Zn₂PtNi₅ [P4̄m2] by r2SCAN -> maximum magnetic moment on an individual atom 0.80 μB, μ0M 0.39 T, unsigned degree of spin polarisation at EF 61 %
Hg4FeSe5 [Cm] by r2SCAN -> formation energy ΔEcp relative to the most competing phases 54 meV atom⁻¹, E_coh 2.15 eV per atom, DOS at the Fermi level 0.05 per eV per atom
α-MgLiN [F4̄3m] by HSE06 -> calculated minimum direct band gap 3.65 eV [experiment: MgLiN (alloy, Fm-3m): band gap = 3.3 eV]
SnSrSiO₅ [C2/c] by r2SCAN -> density ρ 5.05 g/cc, formation energy ΔEcp relative to the most competing phases 7 meV atom⁻¹, E_coh 5.73 eV per atom
NiTeO4 [P21212] by r2SCAN+U -> calculated minimum direct band gap 0.75 eV
Ir₅MnSc₂B₂ [P4/mbm] by r2SCAN -> density ρ 13.97 g/cc, formation energy ΔEcp relative to the most competing phases -47 meV atom⁻¹, E_coh 6.79 eV per atom, DOS at the Fermi level 0.28 per eV per atom
Rh₄Ru₂Hf₂B [I4/mmm] by r2SCAN -> bulk modulus B 252 GPa
Lu₂KF₇ [Cmmm] by PBE -> atomic volume 16.8 A^3/atom
Ti₇B₁₀C₂ [P6̄m2] by PBE -> atomic volume 8.9 A^3/atom
Li2ZrS3 [C2/m] by PBE -> calculated energy gap 1.23 eV
ordered Cs₀.₅K₀.₅FeS₂ [C2] by r2SCAN -> maximum magnetic moment on an individual atom 3.27 μB, μ0M 0.00 T, ferromagnetic stabilization energy relative to the lowest competing magnetic order -589 meV per magnetic atom
NbAcO₄ [I4₁/a] by r2SCAN -> calculated energy gap 4.96 eV
NiPaP [P6₃/mmc], wavelength: 633, thickness: 10 by r2SCAN, from the optical spectrum -> ħω_p (Drude) 1.40 eV
ZnC₂O₄Cl₂ [P1̄] by r2SCAN+D4 -> density ρ 2.23 g/cc, formation energy ΔEcp relative to the most competing phases 68 meV atom⁻¹
BiAgLi₂ [F4̄3m] by r2SCAN -> density ρ 7.00 g/cc, formation energy ΔEcp relative to the most competing phases 35 meV atom⁻¹, DOS at the Fermi level 0.01 per eV per atom
CoF4 [P1] by r2SCAN+U -> density ρ 2.90 g/cc, formation energy ΔEcp relative to the most competing phases 46 meV atom⁻¹
Gd2CoGe2 [C2/m] by r2SCAN -> density ρ 8.46 g/cc, formation energy ΔEcp relative to the most competing phases -5 meV atom⁻¹, E_coh 4.84 eV per atom, DOS at the Fermi level 0.54 per eV per atom
PdK₂Br₃F₃ [Fmm2] by r2SCAN+rVV10 -> total magnetic moment per atom 0.00 Bohr magnetons per atom
ordered Zr₀.₅Ti₀.₅S₃ [Pm] by r2SCAN+rVV10 -> atomic volume 19.8 A^3/atom
SnHgAg₂S₄ [I4̄] by PBE -> atomic volume 25.4 A^3/atom
NbLi₃O₄ [P3̄m1] by PBEsol -> density ρ 3.13 g/cc
Mo₃VH₄ [P6₃/mmc], no spin by r2SCAN -> shear modulus 88 GPa, Young's modulus 236 GPa
LiNiWCl6 [P2221] by r2SCAN+U+rVV10 -> atomic volume 21.7 A^3/atom
H₄P₂O₇ [P1], no spin by r2SCAN+rVV10 -> density ρ 1.83 g/cc, E_coh 4.51 eV per atom